Calculated properties

- ordered CdS0.75Se0.25 [I4/mmm], -2% uniaxial deformation along [100]: DFT (PBEsol) cell volume per atom 20 Å^3/atom
- YSc2InN [P4/mmm]: r2SCAN+D3(BJ)-ATM cell volume per atom 19 Å^3/atom
- CaFeOS [P2_1]: r2SCAN meta-GGA cell volume per atom 18 Å^3/atom; vs experiment: CaFeOS (P63mc): volume 17.29 Å³/atom (293 K, diffraction)
- Ga2Al2B2Sb3P3 [C2]: r2SCAN meta-GGA cell volume per atom 21 Å^3/atom
- CaYIr4 [F-43m], (001)-plane biaxial strain: +3%: HISS cell volume per atom 18 Å^3/atom
- RbK3N4F2 [Cm], at 15 GPa: HSE06 hybrid DFT cell volume per atom 14 Å^3/atom
- Ba2LaTaO6 [C2/m], external pressure of 5 GPa: PET-MAD-S 1.6 (machine-learned potential) cell volume per atom 16 Å^3/atom
- Au2AlBSe4 [I-4]: rVV10+U cell volume per atom 23 Å^3/atom
- YZnSbS [R-3m]: rVV10 cell volume per atom 25 Å^3/atom
- MgZrZn2 [Fm-3m]: HSE06 hybrid DFT cell volume per atom 18 Å^3/atom
- Li2O [P42/mnm], -1.5% uniaxial strain along [100]: rigid-ion Morse (force field) cell volume per atom 10 Å^3/atom; vs experiment: unstrained Li2O (Fm-3m): volume 8.23 Å³/atom (diffraction)
- Mo3Cr5 [P4/mmm]: HISS+SOC cell volume per atom 13 Å^3/atom
- Sn2PtS3Se3 [Cm], external pressure of 3 GPa: r2SCAN+rVV10 cell volume per atom 21 Å^3/atom
- Rb2ThSnS4 [P2/m]: DFT (PBEsol) cell volume per atom 29 Å^3/atom
- AlMo5 [Cmmm]: optPBE-vdW cell volume per atom 16 Å^3/atom
- Cu5SnSb [P4/mmm]: HSE06 hybrid DFT (remark: doubtful: it relaxed to a cell whose proportions differ from the given one's by over 8%) cell volume per atom 16 Å^3/atom
- ordered LiZnAs0.5P0.5 [Cm]: vdW-DF2 cell volume per atom 18 Å^3/atom
- RuAl2 [I4/mmm]: PET-OMAD-S (machine-learned potential) cell volume per atom 14 Å^3/atom
- double perovskite Ba2ScTaO6 [Fm-3m]: TPSS cell volume per atom 14 Å^3/atom
- Zr6PtCu [Pm-3]: MACE-MPA-0 (machine-learned potential) cell volume per atom 20 Å^3/atom
- rock-salt CdO, (001)-plane biaxial strain: +1.6%: DFT (PBEsol) cell volume per atom 13 Å^3/atom; vs experiment: unstrained CdO (Fm-3m): volume 12.94 Å³/atom (diffraction)
- Mo3W5 [C2]: SevenNet-l3i5 (machine-learned potential) cell volume per atom 16 Å^3/atom
- AgCuIn2SeS3 [P1]: MACE-MPA-0 (machine-learned potential) cell volume per atom 24 Å^3/atom
- Ni3Sn4 [C2/m]: PET-OMat-S (machine-learned potential) cell volume per atom 18 Å^3/atom; vs experiment: volume 17.86 Å³/atom (diffraction)
- BiSbAs2 [R3m], -1% uniaxial deformation along [1-100]: optPBE-vdW cell volume per atom 30 Å^3/atom
- Fe2Co3Ge [P-3m1]: TM cell volume per atom 11 Å^3/atom
- CoSi [P21/c]: MS1 cell volume per atom 11 Å^3/atom
- Sc6YN7 [I4/mmm]: PET-OMAD-S (machine-learned potential) cell volume per atom 12 Å^3/atom
- ordered Cd0.5Zn0.5Se [P-4m2], (001)-plane biaxial strain: -2%: SevenNet-l3i5 (machine-learned potential) cell volume per atom 26 Å^3/atom
- YAg2Zn2 [I4/mmm], (110)-plane biaxial strain: +2.4%: r2SCAN meta-GGA cell volume per atom 20 Å^3/atom
- Pd4Zn2AgSn [P4/mmm]: HSE06 hybrid DFT cell volume per atom 16 Å^3/atom
- FeAlGa [Fdd2]: B3PW91 cell volume per atom 13 Å^3/atom